Computed values

MACE-MPA-0 (machine-learned potential) run on SnMgO2 [#6] finished: ΔHf = -1.94 eV atom⁻¹
GGA-PBE run on W2HfSnS8 [#12] finished: ΔHf = -0.85 eV atom⁻¹
GGA-PBEsol run on MgPb3S2Se2 [Cm] finished: average nearest-neighbor distance at the 4-coordinate Pb site = 2.953 angstrom
GGA-PBEsol run on FeNiP2Cl2 [#6], under 6 GPa pressure finished: DOS within ~0.2 eV of EF = 0.525 states/eV per atom
GGA-PBE run on Mg2ZrSiO6 [#146] finished: CBM effective mass = 0.92 m_e
GGA-PBEsol run on Hg4SiS6 [#9] (remark: doubtful) finished: volume per atom = 23.3 Å^3/atom [experiment: volume 22.96 Å³/atom (diffraction)]
GGA-PBEsol run on C5Si7 [#156], under 1.5 GPa pressure finished: volume per atom = 11.6 Å^3/atom
DFT-LDA run on InGaAl2P4 [#160], +1.5% [0001] uniaxial strain finished: CBM effective mass = 0.32 m_e
GGA-PBEsol run on Co2Pt3PdSi3 [Amm2] finished: net magnetization = 0.22 Bohr magnetons per atom
GGA-PBEsol run on LiDySe2 [R-3m] finished: net magnetization = 1.25 Bohr magnetons per atom
HSE06@PBE run on Ge4N4OS [#8] finished: theoretical direct band gap = 4.234 eV
CHGNet 0.3.0 (machine-learned potential) run on Zr4Al3 [P6/mmm], -2.4% biaxial strain in the (0001) plane finished: volume per atom = 19.4 Å^3/atom
GW (G0W0@PBE) run on Sn2Ge2Se3Te [Pm], +1.12% shear strain between [010] and [001] finished: theoretical Eg = 0.81 eV
DFT-LDA run on Ge3Si3N8 [#6], (001) biaxial strain, ε = +0.75% finished: directionally averaged hole effective mass (harmonic mean) = 1.111 m_e
DFT-LDA run on TiSnS2Se2, nanosheet, isotropic in-plane strain of -1% finished: mean NN distance = 2.472 angstrom, thickness t measured between outermost atomic centres = 3.190 angstrom, minimum first-shell coordination distance d_min of Se = 2.536 angstrom, distance from Se to its farthest first-shell neighbor = 2.694 angstrom
GGA-PBE run on rock-salt PbTe [#225], +1% [001] uniaxial strain finished: mass per unit volume = 7.798 g cm⁻³, mean NN distance = 3.280 angstrom, minimum first-shell coordination distance d_min of Pb = 3.280 angstrom, distance from Pb to its farthest first-shell neighbor = 3.314 angstrom, ⟨ε⊥⟩ = -0.052 % [experiment: unstrained PbTe (altaite, Fm-3m): density 8.16 g/cm³ (293 K)]